crystal & space group & method & average volume per atom [Å³/atom] & experiment \\
\hline
Ca5(BO3)3F & Cm & r2SCAN+D4 & 12.5 & volume = 12.59 Å³/atom (diffraction) \\
double perovskite Ca2AlTaO6 & - & r²SCAN & 11.1 & - \\
K2NiF4-type distrontium ruthenate & - & r2SCAN+rVV10 & 13.6 & volume = 13.55 Å³/atom (100 K, diffraction) \\
monoclinic K2EuSiSe5 & P2_1/c, No. 14 & GGA-PBE & 29.4 & volume = 28.44 Å³/atom (171 K, diffraction) \\
rock-salt lanthanum phosphide & Fm-3m, No. 225 & SCAN & 27.9 & volume = 27.18 Å³/atom (diffraction) \\
hexagonal pentatitanium trisilicide & P6_3/mcm, No. 193 & vdW-DF-cx & 15.2 & volume = 15.57 Å³/atom (diffraction) \\
scheelite-type lead tungstate & I4_1/a, No. 88 & AM05 & 15.1 & volume = 14.99 Å³/atom (290 K, diffraction) \\
tetragonal PtHg & P4/mmm, No. 123 & r2SCAN+rVV10 & 17.3 & volume = 16.88 Å³/atom (diffraction) \\
B2 IrAl & Pm-3m, No. 221 & PET-OMat (a learned potential that was trained on PBE), at its own relaxed structure and not DFT's & 13.7 & - \\
rhombohedral Li3Al2 & R-3m, No. 166 & B3LYP & 16.3 & - \\
orthorhombic K2PdSe10 & Pbam, No. 55 & LAK & 31.6 & - \\
topaz-OH (Al2SiO4(OH)2) & Pnma, No. 62 & vdW-DF2 & 8.6 & - \\
Th3P4-type La3Te4 & - & r2SCAN+D4 & 32.3 & volume = 31.79 Å³/atom (diffraction) \\
BaSm2ZnO5 & Pnma & PBE0 & 14.6 & volume = 14.64 Å³/atom (diffraction) \\
L12 TaRh3 & - & LAK & 15.0 & volume = 14.38 Å³/atom (diffraction) \\
cubic GaMo4S8 & F-43m, No. 216 & DFT-LDA & 17.0 & volume = 17.77 Å³/atom (diffraction) \\
hexagonal holmium diboride & P6/mmm, No. 191 & GGA-PBEsol & 11.6 & volume = 11.85 Å³/atom (diffraction) \\
ilmenite sodium bismuthate & - & GGA-PBEsol & 14.5 & volume = 14.31 Å³/atom (diffraction) \\
EuIn2As2 & P63/mmc & r2SCAN0 & 27.7 & volume = 27.42 Å³/atom (90 K, diffraction) \\
hexagonal Th7Rh3 & P6_3mc, No. 186 & B3LYP & 28.8 & volume = 27.40 Å³/atom (diffraction) \\
Yb2Ti2O7 & Fd-3m & RPBE & 12.1 & volume = 11.68 Å³/atom (diffraction) \\
zinc-blende ZnS & F-43m, No. 216 & GGA-PBE & 20.2 & volume = 19.09 Å³/atom (diffraction) \\
monoclinic Ba2ZnV2O8 & P2_1/c, No. 14 & revPBE & 16.5 & volume = 15.12 Å³/atom (diffraction) \\
chalcopyrite magnesium silicon phosphide & I-42d, No. 122 & r2SCAN+rVV10 & 20.7 & volume = 20.65 Å³/atom (diffraction) \\